Na4SnO4 (P-1): theory against experiment

Volume. Measurements give 15.05 Å³/atom (293 K, diffraction). Calculations give 15.07 Å³/atom with PET-OMAD-S (machine-learned potential), 14.84 Å³/atom with DFT (r2SCAN), 14.72 Å³/atom with r2SCANh, 14.82 Å³/atom with PET-MAD-S 1.6 (machine-learned potential), 14.52 Å³/atom with PET-MAD-S 1.6+D3(BJ) (machine-learned potential), 14.97 Å³/atom with DFT (PBEsol), 15.57 Å³/atom with DFT (PBE), 14.64 Å³/atom with r2SCAN+rVV10, 15.62 Å³/atom with MACE-MPA-0 (machine-learned potential), 14.97 Å³/atom with PBE0 and 14.99 Å³/atom with the RPA on the volume (on PBEsol's orbitals).